Calculated properties

LDA predicts that Ca3AlN3 (space group No. 123) has a density of electronic states g(E) within roughly 0.2 eV on either side of the Fermi level of 0.247 states/eV per atom.

PBEsol predicts that In6P4SbAs (space group No. 8) (+1.5% biaxial strain in the (010) plane) has an atomic volume of 27.8 Å^3/atom.

PET-OMat-S (machine-learned potential) gives Zr5Co (space group No. 123) (remark: without LO-TO splitting) a maximum zone-center phonon frequency (no LO-TO splitting) of 190 cm-1.

HSE06 gives ordered Hf0.5Zr0.5Mo2 (space group No. 216) (on the lattice of HfZrCo4) a density of electronic states g(E) within roughly 0.2 eV on either side of the Fermi level of 0.402 states/eV per atom.

PBEsol predicts that Ni2In-type CaH2 (space group P63/mmc) (started as P63/mmc) has a B0 of 53 GPa.

PBEsol gives MgHg4STe4 (space group No. 119) (-0.75% biaxial strain in the (001) plane) a calculated band-gap energy of 0.00 eV.

Experimentally, unstrained Rb2HgO2 (I4/mmm) has a = 4.139, c = 14.239 Å (diffraction). PBEsol predicts that Rb2HgO2 (space group I4/mmm) (-1% biaxial strain in the (110) plane) has a cell length a of 4.112 Å, a lattice parameter c of 14.06 Å, a crystallographic density Dx of 5.640 g/cm3, a mean nearest-neighbour (NN) spacing of 2.270 Å, a shortest Rb nearest-neighbour distance of 2.712 Å and a longest Rb–neighbour distance in the first coordination sphere of 2.954 Å.

PBEsol gives ordered Sc0.5Al0.5N (space group No. 160) (remark: doubtful) a hole eff. mass (directional harmonic avg.) of 3.173 m0.

HSE06 predicts that YAsO2S (space group P3m1) has a crystallographic density Dx of 4.870 g/cm3, a mean nearest-neighbour (NN) spacing of 2.182 Å, a cell length a of 3.746 Å, a lattice parameter c of 6.396 Å and an average As-site bond length (4 nearest neighbors) of 2.108 Å.

r2SCAN predicts that Ba3P2Se8 (space group R-3m) has a formation energy of -1.23 eV per atom.

r2SCAN+D3(BJ) gives sulfuric anhydride (space group No. 14) (+4.5% shear strain between [001] and [010]) (remark: without LO-TO splitting) a maximum zone-center phonon frequency (no LO-TO splitting) of 1528 cm-1.

Experiment gives unstrained MgO (phase not stated) a band gap of 7.8 eV (bulk value, approximate). HSE06 predicts that magnesia (space group No. 160) (on the lattice of ZnO) has a calculated band-gap energy of 5.25 eV.

rev-vdW-DF2 predicts that CsRbV2N4 (space group F-43m) has an atomic volume of 18.1 Å^3/atom.

LAK predicts that ScPtPdIn (space group Imm2) has a calculated band-gap energy of 0.00 eV.

optPBE-vdW predicts that CaPt3B (space group No. 99) (remark: without LO-TO splitting) has a maximum zone-center phonon frequency (no LO-TO splitting) of 591 cm-1.

r2SCAN predicts that osmium monoboride (space group No. 109) has a density of electronic states g(E) within roughly 0.2 eV on either side of the Fermi level of 0.504 states/eV per atom, a Fermi-surface average of vF of 4.120 10⁵ m/s, a direction-averaged ωp of 5.184 eV, an intraband plasma frequency ωp (E ∥ ab) of 5.312 eV, a Drude plasma energy ħω_p along the c axis of 4.919 eV and a direction-averaged resistivity scaling figure of merit (ρ0λ) of 9.213 10⁻¹⁶ Ω m².

r2SCAN gives Cu3S2 (space group No. 155) a crystallographic density Dx of 5.595 g/cm3, a mean nearest-neighbour (NN) spacing of 2.312 Å, a cell length a of 5.923 Å, a lattice parameter c of 7.465 Å and an average Cu-site bond length (8 nearest neighbors) of 2.498 Å.

HSE06 predicts that TiRhIrIn (space group No. 216) (remark: doubtful: it includes the strain energy of another functional's geometry) has a formation energy of -0.79 eV per atom.

PBEsol gives Ru4Ni2Al5Ga (space group No. 139) a crystallographic density Dx of 7.864 g/cm3, a mean nearest-neighbour (NN) spacing of 2.539 Å, a cell length a of 4.204 Å, a lattice parameter c of 17.36 Å, a mean interatomic distance between aluminum and its 14 nearest neighbouring atoms of 2.716 Å and a mean interatomic distance between gallium and its 14 nearest neighbouring atoms of 2.747 Å.

SCAN gives NbRuIrCu (space group No. 47) a density of electronic states g(E) within roughly 0.2 eV on either side of the Fermi level of 0.865 states/eV per atom and a Fermi-surface average of vF of 2.918 10⁵ m/s.

r2SCAN predicts that Au4InPd7 (space group No. 215) (remark: doubtful: the cell and its end members may not have kept one structure) has an excess enthalpy over a mechanical mixture of Fm-3m AuIn2 and Fm-3m AuPd2 of -122.4 meV per atom.

r2SCAN gives FrRb2Ag3Sb2 (space group No. 166) (remark: without LO-TO splitting) a maximum zone-center phonon frequency (no LO-TO splitting) of 196 cm-1.

HSE06 gives CuPt4Al5 (space group No. 83) (remark: doubtful: it includes the strain energy of another functional's geometry) a formation energy of -0.96 eV per atom.

LDA predicts that KBiSTe (space group No. 160) has an atomic volume of 30.3 Å^3/atom.